Task: estimate the DFT-PBEsol result for Ni<sub>2</sub>CoPtGe<sub>2</sub>Si<sub>2</sub> (space group Pm).
Answer: a-axis length 5.286 Å, cell parameter along the b axis 3.416 Å, lattice constant c 5.824 Å, crystallographic density D<sub>x</sub> 9.045 g/cc, mean NN distance 2.312 Å and β angle of the conventional unit cell 90.60 °

Task: estimate the DFT (LDA) result for In<sub>2</sub>Cu<sub>2</sub>SSe<sub>3</sub> (space group C2) (+1.5% biaxial strain in the (100) plane).
Answer: a-axis length 12.50 Å, cell parameter along the b axis 5.719 Å, lattice constant c 5.729 Å, crystallographic density D<sub>x</sub> 5.704 g/cc, mean NN distance 2.359 Å and shortest Se–X distance (X in the first shell) 2.384 Å

Q: What does DFT-PBEsol give for HfZrO4 (space group P21/c)?
A: The a-axis length is 5.816 Å, the cell parameter along the b axis is 4.838 Å, the lattice constant c is 5.815 Å, the crystallographic density D<sub>x</sub> is 7.337 g/cc, the mean NN distance is 2.085 Å and the β angle of the conventional unit cell is 112.6 °.

Task: estimate the DFT-PBE result for Ni<sub>4</sub>B<sub>3</sub> (space group C2/c) (-1% biaxial strain in the (100) plane).
Answer: a-axis length 6.429 Å, cell parameter along the b axis 4.847 Å, lattice constant c 7.769 Å, crystallographic density D<sub>x</sub> 7.507 g/cc, mean NN distance 1.976 Å and shortest B–X distance (X in the first shell) 1.869 Å
As measured, Ni4B3 (C2/c) has a = 6.428, b = 4.88, c = 7.819 Å (crystal structure refinement, on the paper's own axes). As measured, unstrained Ni4B3 (monoclinic, C2/c) has a density of 7.43 g/cm³ (theoretical density).